Simulation summary

| Formula | Space group | System | Functional | Remark | Result | experimental value |
|---|---|---|---|---|---|---|
| Y$_2$Sc$_6$AlInN$_{10}$ | Pm | - | DFT (LDA) | doubtful: the gap is so narrow that the bands may be inverted | average electron effective mass 0.31 m₀ | - |
| β-MgCl2 | P-3m1 | sheet, 1 layer | rVV10 | - | nearest-neighbor distance averaged over all atoms 2.522 Å; thickness between the outermost atoms 2.765 Å; unit cell dimension a 3.654 Å | - |
| tetradymite-type Sb2SeTe2 | R-3m | sheet, 1 layer | HSEsol | - | electron affinity χ 4.26 eV | - |
| CsO$_3$Cl | Pmn2$_1$ | (100) facet, 9.8 Å film | DFT-PBEsol | - | electron affinity χ 1.06 eV | - |
| ZnCdP$_2$O$_7$ | C2 | - | DFT-PBE | - | average volume per atom 11.9 A^3/atom | - |
| Al$_5$GaN$_6$ | P31m | - | DFT (LDA) | doubtful: it includes the strain energy of another functional's geometry | ΔH$_f$ -1.53 eV per atom | - |
| InGa$_2$Al$_2$As$_5$ | Cm | (010) facet, 8.2 Å film | PBE+D3(BJ) | - | electron affinity χ 3.94 eV | - |
| MgZn$_2$O$_3$ | Cm | - | DFT-PBEsol | - | average volume per atom 11.9 A^3/atom | - |
| CuCrS$_2$ | R3m | - | MACE-MPA-0 (machine-learned potential) | - | average volume per atom 16.7 A^3/atom | volume = 16.20 Å³/atom (4 K, diffraction) |
| ZrReSi | P31m | - | DFT-PBE | - | density of electronic states g(E) within roughly 0.4 eV on either side of the Fermi level 0.274 states/eV per atom | - |
| NbTiO4 | Cm | - | PET-MAD-S 1.6 (machine-learned potential) | - | average volume per atom 12.6 A^3/atom | - |
| zinc-blende SiGe | F-43m | - | DFT (r2SCAN) | - | B$_0$ 84 GPa | - |